Computed values

optB86b-vdW run on palladium(II) selenide (F-43m) finished: near-Fermi-level density of states (DOS, window half-width ≈ 0.2 eV) = 0.876 states/eV per atom, average band velocity magnitude at EF = 6.400 10⁵ m/s
optB86b-vdW run on Hf1 Si4 Ti3 (Pm), +1% (001) biaxial strain finished: near-Fermi-level density of states (DOS, window half-width ≈ 0.2 eV) = 0.303 states/eV per atom
PBEsol run on Al4 Ni3 (C2/m), -2.4% [100] uniaxial strain finished: near-Fermi-level density of states (DOS, window half-width ≈ 0.2 eV) = 0.480 states/eV per atom, energy difference ΔE with respect to the unstrained lattice = 0.862 meV/atom, uniaxial stress σ (positive in tension) = -1.019 GPa
optB88-vdW run on Mo4 S5 Se3 (P3m1), -2.4% (0001) biaxial strain finished: harmonic mean of the directional hole effective masses = 1.281 m_0
r2SCAN run on awaruite (Ni3Fe) finished: near-Fermi-level density of states (DOS, window half-width ≈ 0.2 eV) = 0.562 states/eV per atom, average band velocity magnitude at EF = 4.109 10⁵ m/s, spin polarisation of the electronic states near the Fermi level = -56.67 %, largest local magnetic moment (spin contribution) = 3.124 Bohr magnetons; vs experiment: ordered moment = 2.97 μB (Cu3Au type, for Fe, ordered, neutron diffraction)
SevenNet-0 (machine-learned potential) run on B3 Ba3 F3 Mg2 O9 Zn1 (R3) finished: mean atomic volume = 14 A^3/atom
HSE06 run on calcite-type scandium borate, cell parameters taken from InBO3 finished: calculated direct band gap = 6.073 eV
PW91 run on Au1 In3 (I4/mmm) (remark: doubtful: it includes the strain energy of another functional's geometry) finished: ΔHf = 0.0 eV atom⁻¹
LDA run on CaF2-type cobalt disilicide, 6 GPa finished: mean atomic volume = 12 A^3/atom; vs experiment: CoSi2 (Fm-3m) at ambient pressure: volume = 12.87 Å³/atom (diffraction)
r2SCAN run on AlBNSb (Pmm2) (remark: doubtful: it includes the strain energy of another functional's geometry) finished: ΔHf = 0.0 eV atom⁻¹
SevenNet-0+D3(BJ) (machine-learned potential) run on zinc-blende magnesium sulphide, +1.5% axial strain along [111] at fixed cross-section finished: energy difference ΔE with respect to the unstrained lattice = 1.547 meV/atom, uniaxial stress σ (positive in tension) = 1.488 GPa
PBEsol run on Ba1 Ca1 S6 W2 (P4/mmm) finished: volumetric mass density = 5.859 g/cm3, average nearest-neighbor distance = 2.526 Å, a-axis lattice constant = 4.720 Å, unit-cell edge length c = 9.383 Å, mean bond length between the Ba site and its 12 nearest neighbours = 3.390 Å